When the cesium gallium telluride CsGaTe2 [C2/c] is calculated with r2SCAN+rVV10, the bulk modulus is 14 GPa.
We ran r²SCAN on CsCl-type MnZn and found that its bulk modulus is 94 GPa.
We ran r²SCAN on the Sr-Al compound SrAl2 [Imma] and found that its bulk modulus is 47 GPa.
We ran r²SCAN on the Nb-Al compound Nb2Al [I4/mmm] (spin-unpolarized) and found that its bulk modulus is 156 GPa.
When CsCdAuTe2 [Cmme] is calculated with r2SCAN+rVV10, the bulk modulus is 20 GPa.
When SmLuP2 [R-3m] is calculated with r²SCAN, the bulk modulus is 90 GPa.
We ran r²SCAN on the mercury tungsten oxide HgWO4 [C2/c] and found that its bulk modulus is 80 GPa. Experiment gives it a bulk modulus of 72.7 GPa (powder, high-pressure X-ray diffraction to 16 GPa).
We ran r²SCAN on the lanthanum osmium boride LaOs3B2 [P6/mmm] (spin-unpolarized) and found that its bulk modulus is 257 GPa.
When BBe2F2KO3 [R-3c] is calculated with r2SCAN+rVV10, the bulk modulus is 55 GPa. In experiments on it, the bulk modulus is 31 GPa (synchrotron powder XRD to 10.2 GPa).
When CoBeSi [Imm2] (no spin) is calculated with r²SCAN, the bulk modulus is 208 GPa.
When Cl2MoO2 [Cmc21] is calculated with r2SCAN+rVV10, the bulk modulus is 18 GPa.
When alpha-BLi3O3 is calculated with r2SCAN+rVV10, the bulk modulus is 83 GPa.
We ran r²SCAN on the Ba-Rh-Pd-Zn compound BaRhPdZn3 [P-6m2] and found that its bulk modulus is 86 GPa.
When InAlCm2O6 [P21/c] is calculated with r²SCAN, the bulk modulus is 184 GPa.
When the Cs-Rb-Au-Bi compound CsRb2Au3Bi2 [R-3m] is calculated with r2SCAN+rVV10, the bulk modulus is 21 GPa.
We ran r²SCAN on the Zr-Tl compound Zr5Tl3 [I4/mcm] (spin-unpolarized) and found that its bulk modulus is 105 GPa.
When Ag5SbTe4 [Cmc21] is calculated with r2SCAN+rVV10, the bulk modulus is 38 GPa.
When ferroelectric LiNbO3 is calculated with r²SCAN, the bulk modulus is 117 GPa. Experimentally, it has a bulk modulus of 117.38 GPa (trigonal, single crystal, 298 K, Hill average of single-crystal constants, adiabatic, ultrasonic pulse).
When ε-FeSi [P213] is calculated with PBE, the bulk modulus is 218 GPa. Measurements on it find a bulk modulus of 173 GPa (B20, ultrasonic spectroscopy).
When the V-Al compound V2Al [I4/mmm] is calculated with r²SCAN, the bulk modulus is 126 GPa.
We ran r²SCAN on the yttrium magnesium boride YMgB8 [Pmc21] and found that its bulk modulus is 160 GPa.
When the Y-Ni compound YNi [Cmcm] is calculated with r²SCAN, the bulk modulus is 80 GPa.
We ran PBE on YRh3 [Pm-3m] and found that its bulk modulus is 161 GPa.
We ran r²SCAN on the thallium lanthanum fluoride TlLaF6 [Pmn21] and found that its bulk modulus is 94 GPa.
When the Gd-Ir-Be compound Gd2Ir6Be11 [R-3m] is calculated with r²SCAN, the bulk modulus is 162 GPa.
We ran PBE on Ti3Nb3Sb2 [R32] and found that its bulk modulus is 144 GPa.
We ran r²SCAN on V4Zn2O [P4/mmm] and found that its bulk modulus is 117 GPa.
We ran r2SCAN+rVV10 on hexagonal Ge2Sb2Te5 [P-3m1] and found that its bulk modulus is 37 GPa. Experiment gives it a bulk modulus of 44 GPa (trigonal, 298 K, Birch-Murnaghan fit, K' fixed at 4, high-pressure X-ray diffraction).
When the lanthanum osmium silicide LaOs2Si2 [I4/mmm] is calculated with PBE, the bulk modulus is 135 GPa.
We ran r²SCAN on the molybdenum beryllium boride MoBeB [Cmcm] and found that its bulk modulus is 212 GPa.
We ran r²SCAN on the copper chromium oxide CuCrO4 [Cmcm] and found that its bulk modulus is 82 GPa.
We ran r²SCAN on the La-Ni-Pt compound LaNiPt4 [P-6m2] and found that its bulk modulus is 188 GPa.